First-principles data

## Ga5Al3Sb4As4 [Amm2]
r2SCAN results
volume per atom: 25.9 Å^3/atom

## γ-InSe [R3m], -3% uniaxial strain along [1-100]
r2SCAN results
calculated energy gap: 1.08 eV
measured: unstrained InSe (R3m): band gap 1.26 eV (300 K, Photoluminescence)

## HfSnS4 [P-3m1], (0001) plane strained biaxially by +1%
HSE06+D3(BJ) results
calculated lowest direct band-gap energy E_dir: 2.611 eV

## Mg2CdZnO4 [P-4m2], P = 8 GPa
r2SCAN results
volume per atom: 12.2 Å^3/atom

## PdPtNiSi3 [R3m]
r2SCAN+rVV10 results
formation energy per atom: -0.38 eV/atom

## Ca2BeN2 [I4/mmm]
DD-RSH-CAM results
calculated lowest direct band-gap energy E_dir: 2.599 eV

## cadmium germanium nitride [I-42d], (001) plane strained biaxially by +1.6%
r2SCAN results
ΔE vs. the undeformed cell: 3.202 meV atom⁻¹
mean in-plane stress σ_∥ (positive = tensile): 2.503 GPa

## Pb3SnS4 [R-3m], (0001) plane strained biaxially by +2.4%
SevenNet-0 (machine-learned potential) results
volume per atom: 27.0 Å^3/atom

## V8N [Fm-3m]
MACE-MPA-0 (machine-learned potential) results
remark: without LO-TO splitting
highest phonon wavenumber at q = 0 (without LO–TO splitting): 538 cm⁻¹

## diamond (carbon), (110) plane strained biaxially by -3%
PBEsol results
remark: without LO-TO splitting
highest phonon wavenumber at q = 0 (without LO–TO splitting): 1420 cm⁻¹
measured: unstrained C (diamond, Fd-3m): highest zone-centre phonon 1332 cm⁻¹ (single crystal, T2g, Raman)

## RuNi2Al3 [P-3m1]
SevenNet-l3i5 (machine-learned potential) results
lowest zone-centre optic mode frequency (negative when imaginary): 130.5 cm⁻¹

## 15R-zinc(II) sulfide, -4.5% uniaxial deformation along [1-100], cell otherwise fixed
r2SCAN results
mean nearest-neighbor separation: 2.292 angstrom
min. S–1NN distance: 2.291 angstrom
first-shell S bond distance (max.): 2.308 angstrom